Computed values

| Formula | Symmetry | Case | Method | Remark | Result | experiment |
|---|---|---|---|---|---|---|
| V4FeW3 | Im-3m | - | r²SCAN | - | electronic density of states near the Fermi level (within about 0.2 eV) 0.468 states/eV per atom | - |
| HgBr₂ | No. 156 | - | rVV10 | - | theoretical band gap Eg 1.19 eV | HgBr2 (Cmc21): band gap = 3.3 eV |
| PdVTi₂ | No. 131 | - | OFR2 | - | electronic density of states near the Fermi level (within about 0.2 eV) 0.985 states/eV per atom | - |
| Be₄Se₃S | No. 38 | - | r²SCAN | - | lattice parameter along the a axis 3.615 angstrom; unit cell dimension b 8.800 angstrom; cell parameter along the c axis 8.672 angstrom; density 3.672 g/cm3; mean nearest-neighbor separation 2.170 angstrom | - |
| GeSe₂ | No. 122 | at the lattice parameters of GeS₂ | HSE06 | - | theoretical band gap Eg 1.66 eV | unstrained GeSe2 (amorphous): optical gap = 2.2 eV (optical absorption) |
| InZnLu₂ | No. 123 | - | PBEsol | - | V/N 22.0 A^3/atom | - |
| GaInB₂As₃Sb | No. 8 | - | MACE-MPA-0 (machine-learned potential) | - | enthalpy of formation 0.14 eV per atom | - |
| Rb2InAsI6 | R3 | at 1 GPa | r²SCAN | - | theoretical band gap Eg 0.00 eV | - |
| Nb₂SrO₆ | No. 12 | - | r²SCAN | - | lattice parameter along the a axis 9.989 angstrom; unit cell dimension b 3.869 angstrom; cell parameter along the c axis 7.540 angstrom; density 4.631 g/cm3; mean nearest-neighbor separation 1.937 angstrom; β angle of the conventional unit cell 114.6 deg | Nb2SrO6 (monoclinic, P21/c): density = 5.11 g/cm³ (298 K) |
| BaZrAs2O8 | P-3 | - | rMS-RPBEl | - | effective mass of electrons 0.70 m_0 | - |
| AgKSO₄ | No. 82 | - | PBEsol+U+D3 | - | theoretical band gap Eg 2.85 eV | - |
| HgCdMgSe₃ | No. 44 | - | rMGGAC | - | theoretical band gap Eg 1.74 eV | - |
| GaFe | No. 191 | - | MACE-MPA-0 (machine-learned potential) | - | second-order elastic constant C44 58.88 GPa; isotropic Poisson ratio (VRH) 0.277; isotropic aggregate VP 5.615 km s⁻¹; transverse sound velocity vt of the polycrystalline aggregate 3.118 km s⁻¹; elastic Debye temperature θD 417.8 K | - |
| Cu₃LiSSe | No. 156 | - | PBEsol | doubtful: two programs disagree under PBEsol | frequency of the lowest Γ-point optical mode (negative values denote imaginary frequencies) -78.62 cm^-1 | - |
| KNaPb2Br6 | R3 | +0.8% uniaxial strain along [1-100] | LC-ωPBE | - | theoretical band gap Eg 7.92 eV | - |
| CoRhReSi | No. 216 | - | HISS | - | second-order elastic constant C44 102.3 GPa; maximum site-projected spin moment 2.177 μB; isotropic Poisson ratio (VRH) 0.363; isotropic aggregate VP 5.438 km s⁻¹; transverse sound velocity vt of the polycrystalline aggregate 2.525 km s⁻¹; elastic Debye temperature θD 357.1 K | - |